Simulation summary

## trigonal Ba<sub>2</sub>IrVS<sub>6</sub> in #164
r2SCAN+rVV10 results
volume: 22.0 Å³ per atom

## tetragonal CaPt<sub>4</sub>Be<sub>4</sub> in #139
r2SCAN meta-GGA results
volume: 13.8 Å³ per atom

## Hf2S in P63/mmc, no spin
HSE06+D3 results
volume: 18.6 Å³ per atom

## orthorhombic SnO in #29
optB86b-vdW results
volume: 19.2 Å³ per atom
experimental value: SnO (P4/nmm): volume 17.46 Å³/atom (diffraction)

## tetragonal YIr<sub>4</sub>B<sub>4</sub> in #137
DFT (PBE) results
volume: 12.1 Å³ per atom

## rhombohedral RbIO<sub>3</sub> in #160
HSE06 hybrid DFT results
volume: 19.3 Å³ per atom
experimental value: RbIO3 (Pm-3m): volume 18.47 Å³/atom (diffraction)

## Rb3LaI3Br3 in C2/c
r2SCAN+rVV10 results
volume: 42.0 Å³ per atom

## tetragonal MgMn<sub>3</sub>As<sub>2</sub> in #129
r2SCAN meta-GGA results
volume: 16.6 Å³ per atom

## Cs2CuFeCl6 in I4/mmm
r2SCAN+rVV10 results
volume: 24.6 Å³ per atom

## monoclinic FeCrO(PO<sub>4</sub>) in #15
r2SCAN+U results
volume: 11.0 Å³ per atom

## tetragonal W<sub>2</sub>ReB<sub>2</sub> in #127, without spin polarization
r2SCAN meta-GGA results
volume: 11.2 Å³ per atom

## monoclinic Fe(SCN)<sub>2</sub> in #12
r2SCAN+rVV10 results
volume: 16.4 Å³ per atom
experimental value: volume 16.92 Å³/atom (10 K, diffraction)

## orthorhombic CuPa<sub>2</sub>O<sub>6</sub> in #71
r2SCAN meta-GGA results
volume: 14.8 Å³ per atom

## triclinic Tl<sub>2</sub>SnTe<sub>2</sub> in #1, without spin polarization
r2SCAN+rVV10 results
volume: 33.2 Å³ per atom

## triclinic Cu<sub>2</sub>ZnTcO<sub>6</sub> in #2
r2SCAN meta-GGA results
volume: 10.8 Å³ per atom

## hexagonal CaIn<sub>2</sub>P<sub>2</sub> in #194
r2SCAN+rVV10 results
volume: 24.5 Å³ per atom
experimental value: volume 24.39 Å³/atom (90 K, diffraction)

## triclinic MnS<sub>3</sub> in #2
DFT (PBE) results
volume: 26.6 Å³ per atom

## rhombohedral V<sub>3</sub>HC<sub>2</sub>O<sub>2</sub> in #166
DFT (PBE) results
volume: 8.6 Å³ per atom

## monoclinic ordered Sr<sub>0.5</sub>Ca<sub>0.5</sub>P<sub>2</sub>O<sub>6</sub> in #5
HSE06 hybrid DFT results
volume: 14.5 Å³ per atom

## Ba3Si2O7 in R3m
HSE06 hybrid DFT results
volume: 17.2 Å³ per atom

## K6LaSb3 in C2/m
r2SCAN+rVV10 results
volume: 41.2 Å³ per atom

## tetragonal Ba<sub>3</sub>Tb<sub>2</sub>O<sub>5</sub>I<sub>2</sub> in #139
r2SCAN+rVV10 results
volume: 22.9 Å³ per atom

## monoclinic Pb<sub>3</sub>TeO<sub>6</sub> in #12
r2SCAN meta-GGA results
volume: 15.7 Å³ per atom

## Tl3PdBr5 in Immm
r2SCAN+rVV10 results
volume: 32.3 Å³ per atom
experimental value: Tl3PdBr5 (Pbca): volume 31.60 Å³/atom (293 K, diffraction)

## Co7Ge in Im-3m
r2SCAN meta-GGA results
volume: 11.3 Å³ per atom

## cubic RbAuI<sub>2</sub> in #205
r2SCAN+rVV10 results
volume: 42.3 Å³ per atom

## CuMnInTe3 in Cm
r2SCAN meta-GGA results
volume: 30.6 Å³ per atom

## Pu3Hf6C5 in R-3m
DFT (PBE) results
volume: 15.9 Å³ per atom

## monoclinic LiNiCoF<sub>5</sub> in #15
r2SCAN+U results
volume: 12.7 Å³ per atom

## rhombohedral LiFeF<sub>6</sub> in #148
DFT (PBE) results
volume: 12.8 Å³ per atom

## Rb2Te2 in Pbam
r2SCAN+rVV10 results
volume: 38.9 Å³ per atom

## trigonal LuAl<sub>3</sub>Se<sub>6</sub> in #162
r2SCAN+rVV10 results
volume: 25.3 Å³ per atom